| compound | symmetry | functional | incompressibility [GPa] | observed |
|---|---|---|---|---|
| Ba8 Cu1 Si16 | Pm, No. 6 | DFT (r2SCAN) | 34 | - |
| Ca1 La1 S2 | P4/mmm, No. 123 | DFT (r2SCAN) | 73 | - |
| Ge1 In1 Te2 | R3̄m, No. 166 | r2SCAN+rVV10 | 53 | - |
| Al2 Se3 Te1 Zn1 | P1, No. 1 | r2SCAN+rVV10 | 44 | - |
| Ir1 Pd1 V2 | P4/mmm, No. 123 | DFT (r2SCAN) | 213 | - |
| Ag1 Cu2 F8 Ge1 | P1̄, No. 2 | DFT (r2SCAN) | 41 | - |
| Au1 Pd3 Sn4 Y2 | P4̄m2, No. 115 | DFT (r2SCAN) | 101 | - |
| Ag2 Pt5 Zn1 | I4/mmm, No. 139 | DFT (r2SCAN) | 196 | - |
| Al1 As1 O4 | P3₁21, No. 152 | DFT (r2SCAN) | 35 | bulk modulus = 36 GPa (low-quartz type, single crystal, single-crystal X-ray diffraction in diamond-anvil cell) |
| Ca1 O6 Sn1 Y2 | R3, No. 146 | DFT (r2SCAN) | 138 | - |
| La2Rh2Pd4B | P4/mmm | DFT (r2SCAN) | 140 | - |
| layered LiCoO2 | R-3m | r2SCAN+U | 164 | bulk modulus = 149 GPa (powder, high-pressure X-ray diffraction) |